Calculated properties

At the PBE+D3(BJ) level, a two-dimensional crystal of GaSeTeTl shows a DOS within ~0.4 eV of E_F of 0.106 states/eV per atom.
At the DFT-PBE level, a c-silicon(111) slab (9.5 Å layer with hydrogen surface passivation) shows a slab thickness between the outermost non-H nuclei of 7.037 Å and a minimum interatomic distance excluding H atoms of 2.358 Å.
According to DFT-PBE, the (100) surface of La2Sb (I4/mmm) (4.7 Å film) has an avg. NN distance r_NN of 3.225 Å, a geometric slab thickness excluding atomic radii of 3.237 Å and a shortest interatomic contact of 3.190 Å.
At the DFT-PBEsol level, Sb substituting for Ge in Ge3N4 (I-43d) (1 in 12) (remark: doubtful) shows an energy of substitution of 3.3 eV.
According to DFT-PBEsol, BaAg2GeSe4 (I222) has an E_f of -0.7 eV per atom.
According to DFT (LDA), Fe2P-type GePt2 (P-62m) has a DOS within ~0.4 eV of E_F of 0.214 states/eV per atom.
According to MACE-MPA-0 (machine-learned potential), an ordered Ta0.5Nb0.5N(100) slab (Imm2) (slab thickness = 5.8 Å) has a surface energy σ of 2.5 J m⁻².
According to DFT-r2SCAN, a neutral Ti-site vacancy in TiW (Pm-3m) (32-atom host supercell, W-rich regime) has a ΔE_f of 1.9 eV.
According to revPBE, a film with its surfaces parallel to the (100) planes of AlGaO3 (thickness: approx. 12 Å, indexing: ordered cell, substitution: Sc for outermost Al) has an electron affinity (EA) of 2.9 eV.
According to PBE+D3(BJ), tin dioxide (SnO2) (P3_221) has a theoretical E_gap of 1.8 eV. Measurements on SnO2 (rutile, P42/mnm) find a band gap of 3.7 eV.
According to PBE+D3(BJ), brucite (H2MgO2) has an atomic volume of 8 Å3/atom. When it is measured, the volume is 8.15 Å³/atom (diffraction).
According to WC, the (11-20) surface of AuNiPdSn (P3m1) (6.0 Å film) has a theoretical E_gap of 0.0 eV.
At the DFT (LDA) level, a substitutional P impurity at the O site in periclase (magnesium oxide) (1/16 substitution) shows a net spin magnetization integrated over the cell of 1 μB and a maximum local spin moment of 0.711 μB.
According to DFT-PBEsol, a substitutional Bi impurity at the Sb site in A15 SbTi3 (1/8 substitution) (remark: doubtful: it includes the strain energy of another functional's geometry) has an energy of substitution of 1.0 eV.
According to DFT-PBE, a neutral Hf-site vacancy in a sheet of HfSTe (supercell size: 36 atoms) has a theoretical largest eigenvalue gap in the neighborhood of the Fermi level of 0.216 eV and a theoretical energy of the lowest unoccupied state relative to the highest occupied state of 0.216 eV.
At the DFT-PBE level, a substitutional Sb impurity at the Se site in ordered MgS0.5Se0.5 (P3m1) (1/9 substitution) shows a lattice constant a of 4.152 Å, a c lattice constant of 6.780 Å, an average distance from the dopant site to its 4 nearest neighbors of 2.770 Å and a volumetric strain based on volume per atom of 1.614 %.